First-principles data

Fe5Ni (P4/mmm), +1.5% uniaxial strain along [001] by HSE06 (remark: not the ground state) -> volume 12.4 Å³/atom
Cu2SiTe3 (Cm) by PBEsol -> volume 25.4 Å³/atom
In2GaN3 (P-3m1), +0.75% uniaxial strain along [0001] by r2SCAN -> volume 11.6 Å³/atom
SrNbOsGa intermetallic (F-43m) by PBEsol -> volume 17.8 Å³/atom
A15 AuV3, (110) in-plane biaxial strain of -1.6% by r2SCAN -> volume 14.0 Å³/atom [measured: unstrained AuV3 (Pm-3m): volume 15.57 Å³/atom (diffraction)]
barium lanthanum tantalum oxide Ba2LaTaO6 (I4/m) by r2SCAN+rVV10 -> volume 16.0 Å³/atom
strontium indium oxide Sr3In4O9 (R3) by HSE06 -> volume 14.6 Å³/atom
barium lead tungsten oxide BaPbW2O6 (Fm-3m) by r2SCAN -> volume 13.0 Å³/atom
Nb2WMo (Fm-3m) by HSE06 -> volume 16.5 Å³/atom
Se3TeWZr (P3m1), at p = 4 GPa by r2SCAN+rVV10 -> volume 22.0 Å³/atom
Bi8Te3S9 (Pm) by PET-OMAD-S+D3(BJ) (machine-learned potential) -> volume 25.0 Å³/atom
HgNa2Se4Si (I-42m) by HISS -> volume 24.1 Å³/atom